DFT results

cubic PbZrO3 / r2SCAN / volume 14.3 Å³/atom; vs observed: PbZrO3 (Pbam): volume = 14.27 Å³/atom (100 K, diffraction)
hexagonal GeSb4Te7 / rVV10 (remark: without LO-TO splitting) / highest zone-center phonon frequency 159 cm-1
orthorhombic TaTi3Si4 [No. 47], +4.5% biaxial strain in the (001) plane, other dimensions held / r2SCAN / mean distance to the nearest neighbour 2.653 Å / shortest distance from Ta to its first shell of neighbours 2.672 Å / longest distance from Ta to its first shell of neighbours 2.962 Å
trigonal Ga2TeSe [No. 164], -3.6% uniaxial strain along [0001] / PBE+D3(BJ) / lattice constant a 3.954 Å / lattice constant c 15.68 Å / density 5.415 g/cm³ / mean distance to the nearest neighbour 2.507 Å / shortest distance from Se to its first shell of neighbours 2.526 Å / longest distance from Se to its first shell of neighbours 2.526 Å
trigonal Ta3Mo3Ga2C4 [No. 156], on the lattice of Ta3Mo3Al2C4 / PBEsol / density of states within about 0.4 eV of the Fermi level 0.429 states/eV per atom
rhombohedral TiVO3 [No. 148], +1% biaxial strain in the (11-20) plane / PBE / lattice constant c 14.20 Å / density 4.659 g/cm³ / mean distance to the nearest neighbour 1.963 Å / shortest distance from V to its first shell of neighbours 2.064 Å / longest distance from V to its first shell of neighbours 2.082 Å / strain normal to the (11-20) plane -1.009 %
Co [Fm-3m] / r2SCAN / density of states within about 0.2 eV of the Fermi level 0.649 states/eV per atom / mean Fermi velocity 5.397 10⁵ m/s / spin polarisation near the Fermi level -60.71 % / largest spin moment on one atom 1.909 μB; vs observed: Co (cubic close-packed (fcc), nanocrystalline, Fm-3m): ordered moment = 1.8 μB (film, 21.6 nm, for Co, 300 K, SQUID magnetometry)
orthorhombic Al4P2AsSb [No. 25] / r2SCAN / lowest optical phonon at the zone centre (negative if imaginary) 76.55 cm⁻¹
rhombohedral Li2NbBiO6 [No. 148], -2% biaxial strain in the (11-20) plane / PBEsol / lattice constant c 14.02 Å / density 6.269 g/cm³ / mean distance to the nearest neighbour 1.939 Å / shortest distance from O to its first shell of neighbours 1.912 Å / longest distance from O to its first shell of neighbours 2.100 Å / strain normal to the (11-20) plane 1.369 %
orthorhombic TiO2 [No. 62] / PBEsol / static dielectric constant 13.1; vs observed: TiO2 (phase not stated): static permittivity = 100 (same at 1 MHz)
hexagonal WCr3N4 [No. 187], -1.6% biaxial strain in the (11-20) plane / PBE (remark: doubtful) / volume 8.6 Å³/atom
Ni2In-type Co2Ge, at 10 GPa / PET-MAD-S 1.6 (machine-learned potential) / volume 10.6 Å³/atom
trigonal HgS [No. 152], at 2 GPa / optB88-vdW / density of states within about 0.2 eV of the Fermi level 0.412 states/eV per atom
rhombohedral InSbSTe2 [No. 160] / r2SCAN+rVV10+SOC / volume 29.2 Å³/atom
CdZnCl4, nanosheet, +3.6% biaxial strain in its plane / PBEsol / electron affinity 4.29 eV
cubic Cs2RbAsBr6 [No. 225], +0.5% biaxial strain in the (001) plane / r2SCAN / calculated band gap 3.18 eV